TaNb2Cr3N6 (space group P31m); optB86b-vdW (remark: doubtful: it includes the strain energy of another functional's geometry); energy relative to the composition-weighted average of NbCrN2 and TaCrN2 in their P3m1 forms: -3.139 meV/atom
(0001)-oriented hexagonal europium(III) oxide surface, film thickness 6.0 Å; DFT (PBE); electronic density of states near the Fermi level (within about 0.2 eV): 1.524 states/eV per atom; electron spin polarization in an energy window around E_F: 100 %; highest spin magnetic moment among all atomic sites: 6.090 μB
SiGe (space group Cm), under -2% of biaxial strain in the (11-20) plane ({110} on the underlying cubic axes); PBE0; calculated largest spacing between adjacent energy levels near the Fermi level: 1.301 eV; calculated highest occupied to lowest unoccupied eigenvalue gap: 1.301 eV; vs lab value: Si0.5Ge0.5 (alloy, amorphous): optical gap 1.43 eV (film, hydrogenated a-Si,Ge:H, about 50 at.% Ge, magnetron sputtered, Tauc plot)
β-lithium phosphate (space group Pmn21); DFT (PBE); mean atomic volume: 9.9 Å3/atom; vs lab value: volume 9.72 Å³/atom (diffraction)
tungsten phosphide (WP) (space group P-6m2), neutral missing phosphorus atom (VP), 36-atom supercell, W-rich conditions; DFT (PBEsol); formation enthalpy: 1.91 eV
TiSnP2N6 (space group Imm2); DFT (PBE); aggregate compressional wave velocity V_P: 7.878 km s⁻¹; shear sound speed (polycrystalline): 3.851 km s⁻¹; Debye temperature from elastic constants: 539.0 K
Ge6S2SeTe3 (space group P1), neutral missing sulfur atom (VS) (site 1 of 2), 24-atom simulation cell, with respect to the elemental phases; DFT (PBE) (remark: doubtful: it includes the strain energy of another functional's geometry); formation enthalpy: 2.01 eV
(010)-oriented TaWMo surface (space group Fmm2), film thickness 6.8 Å; DFT (PBEsol); work function Φ: 4.83 eV
MnFe (space group Pm-3m), (110) surface, 5.9 Å film; DFT-LDA; calculated energy gap: 0.00 eV
VMoN2 (space group P63/mmc); DFT (PBE); lattice parameter a: 2.794 angstrom; c-axis length: 11.03 angstrom; ρ_calc: 7.790 g/cm^3; ⟨d_NN⟩: 2.094 angstrom; minimum nearest-neighbour distance: 2.064 angstrom
cadmium germanium nitride (CdGeN2) (space group P3m1), (11-20) face, film thickness 9.8 Å; DFT (PBEsol); IP: 5.02 eV
(100)-oriented In3PAs2 surface (space group I-4m2), film thickness 4.3 Å; PET-OMat-S (machine-learned potential); surface energy per unit area: 0.40 J/m²
(110)-oriented Ti2HfCN2 surface (space group I4/mmm), film thickness 4.4 Å; DFT (PBE); work function Φ: 2.73 eV
magnesium oxide (MgO) (space group F-43m), (110) face, film thickness 9.6 Å; PET-OMAD-S (machine-learned potential); surface energy per unit area: 1.44 J/m²; vs lab value: MgO (Fm-3m): mean surface energy 1.2 J/m² (approximate)
Zr2TiNb3 (space group P-6m2); DFT (PBEsol) (remark: doubtful: the cell and its end members may not have kept one structure); energy relative to the composition-weighted average of ZrTi2 and ZrNb2 in their P-6m2 forms: 16.36 meV/atom
ordered Ge0.5Si0.5O2 (space group I-4), substitutional aluminum on the germanium site (AlGe), substitution level 1/5; PBE+D3; calculated largest spacing between adjacent energy levels near the Fermi level: 4.655 eV; calculated highest occupied to lowest unoccupied eigenvalue gap: 0.000 eV